DFT results

At the GGA-PBEsol level, the (10-10) surface of Fe3Co3NiPd2 (space group P31m) (15.4 Å film) (remark: doubtful) shows a D(E) averaged from about 0.2 eV below to about 0.2 eV above E_F of 1.133 states/eV per atom and a max. atomic spin moment m_s of 2.903 Bohr magnetons. According to rVV10, a free-standing 2D crystal of ordered In0.5Ga0.5Se (space group R3m) (2-layer stack) has a cleavage energy of 0.34 J m-2. When RbAuO2 (Cmcm) is measured, a = 4.56, b = 12.3, c = 5.96 Å (on the paper's own axes) and the density is 6.2 g/cm³ (KCuO2 type, X-ray diffraction). At the GGA-PBEsol level, RbAuO2 (space group Cmcm) shows a lattice parameter along the a axis of 4.726 angstrom, a unit-cell edge length b of 12.09 angstrom, a lattice parameter c of 6.030 angstrom, a density of 6.059 g/cc, a mean nearest-neighbour (NN) spacing of 2.201 angstrom and a minimum interatomic distance of 2.007 angstrom. According to RPBE, BaPbZrNbO6 (space group I4/mmm) (remark: doubtful: it includes the strain energy of another functional's geometry) has a formation enthalpy of -2.52 eV atom⁻¹. At the GGA-PBEsol level, a neutral Sc vacancy in AuCu3-type ScIn3 (32-atom host supercell, In-rich regime) shows a formation energy E_f of 0.34 eV. According to GGA-PBEsol, ordered Sn0.5Si0.5O2 (010) (space group Cmmm) (d_slab = 9.7 Å) has a calculated E_g (direct) of 1.376 eV. According to WC, a Te-on-Sb substitution in Ga3PAsSb (space group P3m1) (site fraction 1/4) (remark: doubtful: it includes the strain energy of another functional's geometry) has a substitution energy of 0.04 eV. According to MACE-MPA-0 (machine-learned potential), In5GaAs4N2 (space group P1) has a polycrystalline P-wave velocity of 4.207 km/s, an aggregate shear-wave velocity V_S of 2.134 km/s and a θ_D from the mean sound velocity of 249.9 K. At the r2SCAN+D3(BJ) level, a Sb-on-Se substitution in ordered CdS0.5Se0.5 (space group R3m) (doped with 14.3% antimony) shows a calculated largest gap near E_F of 0.637 eV and a calculated ε(lowest unoccupied) − ε(highest occupied) of 0.000 eV. According to DFT-LDA, GeSi5 (010) (space group Imm2) (slab thickness 17.4 Å, H-passivated) has an EA of 3.93 eV. At the GGA-PBEsol level, 3C-carborundum (110) (slab thickness 13.9 Å, H-passivated) shows an ionization energy of 5.04 eV. At the GGA-PBE level, L12 AgPt3 (111) (space group Pm-3m) (d_slab = 9.1 Å) shows a work function of 5.34 eV. At the r2SCAN+D3(BJ) level, N substituting for S (site 2 of 6) in TaMo3S6Se2 (space group Pm) (1 in 12) shows a substitution energy of 1.39 eV. At the GGA-PBE level, HfZr3Si4S4 (space group I4mm) shows a calculated band gap of 0.00 eV. According to GGA-PBEsol, a neutral S vacancy in wurtzite cadmium monosulfide (space group P63mc) (36-site supercell) has an average outward relaxation of the first-neighbor shell around the defect of -0.394 angstrom and a largest displacement magnitude among host-lattice atoms of 0.668 angstrom. At the GGA-PBEsol level, Pd4Sb4Te3Se (space group R3) shows a formation enthalpy of -0.40 eV atom⁻¹.